6H-perovskite Ba3MgSb2O9 | HSE06+D3 | static dielectric constant ε0: 16.4 [measured: static permittivity = 21.5 (ceramic, at 5.1 GHz)]
tetragonal EuPd2Si2 (#139) | revPBE+D3 | volume: 16.9 A^3/atom
Pb2MnO4 (P-421c) | MS2 | volume: 15.0 A^3/atom [measured: volume = 14.98 Å³/atom (diffraction)]
Ti2CS (P63/mmc) | r2SCAN+D3 | P-wave velocity: 9.10 km s⁻¹ | transverse sound velocity: 5.58 km s⁻¹ | Debye temperature θD: 793 K [measured: longitudinal speed of sound = 8.2 km/s (hexagonal 211 MAX phase, ceramic, 300 K, ultrasonic echo-pulse), transverse speed of sound = 5.2 km/s (hexagonal 211 MAX phase, ceramic, 300 K, ultrasonic echo-pulse), Debye temperature = 611 K (211 MAX phase, calorimetric)]